First-principles data

EAM (force field) predicts that AgPtAu6 (#139) (+0.75% biaxial strain in the (110) plane) has an average volume per atom of 16.7 Å3/atom.
PET-OMat-S+D3(BJ) (machine-learned potential) predicts that MgHgZn4Te6 (P3m1) has an average volume per atom of 30.1 Å3/atom.
PBEsol gives Ti6In2C (#225) an average volume per atom of 16.0 Å3/atom.
r2SCAN+D3(BJ) gives ScSeF (#12) an average volume per atom of 17.8 Å3/atom.
r2SCAN+rVV10 gives URuB4 (#65) (+3% uniaxial strain along [001]) an average volume per atom of 10.1 Å3/atom.
r2SCAN+rVV10 gives CrNb3C2N2 (#156) an average volume per atom of 10.4 Å3/atom.
PBEsol gives In2AsP (#129) an average volume per atom of 21.4 Å3/atom.
rVV10 predicts that SnSSe (#46) (Ima2 order with 57% unlike pairs) has an average volume per atom of 31.2 Å3/atom.
PBEsol gives SrPd2SnP (#107) (+1.2% biaxial strain in the (001) plane) an average volume per atom of 20.3 Å3/atom.
rVV10 gives C8H9BrN2O3 (#2) an average volume per atom of 10.5 Å3/atom. When it is measured, the volume is 10.96 Å³/atom (298 K, diffraction).
MACE-MPA-0 (machine-learned potential) predicts that SrSnSe2 (#8) has an average volume per atom of 30.1 Å3/atom.
r2SCAN predicts that TaCo (#123) (remark: not the ground state) has an average volume per atom of 14.5 Å3/atom.
HSE06 gives RbAlS2 (Ama2) an average volume per atom of 32.4 Å3/atom.
r2SCAN predicts that TiPt2Al (#225) has an average volume per atom of 15.2 Å3/atom.
EAM (force field) gives WNi4Al3 (#139) (+2% uniaxial strain along [001]) an average volume per atom of 13.7 Å3/atom.
PBEsol gives CaInAlF6 (P312) an average volume per atom of 16.7 Å3/atom.
rVV10 gives C8H2F4O4 (#12) an average volume per atom of 11.7 Å3/atom.
PBE predicts that Sr5Co14C10 (#69) has an average volume per atom of 11.0 Å3/atom.
PBEsol predicts that TiRhCu2 (#139) (+1.5% uniaxial strain along [100]) has an average volume per atom of 12.8 Å3/atom.
PET-OMat-S (machine-learned potential) gives MgZrPdAg (#216) an average volume per atom of 18.5 Å3/atom.
PBEsol predicts that Ca4RhAg3 (R-3m) has an average volume per atom of 22.7 Å3/atom.
r2SCAN predicts that ScIn2Te4 (#74) has an average volume per atom of 33.8 Å3/atom.
vdW-DF-cx predicts that TiAu3 (#59) has an average volume per atom of 16.6 Å3/atom.
PBEsol gives HfZrLiCuSn4 (#25) an average volume per atom of 19.6 Å3/atom.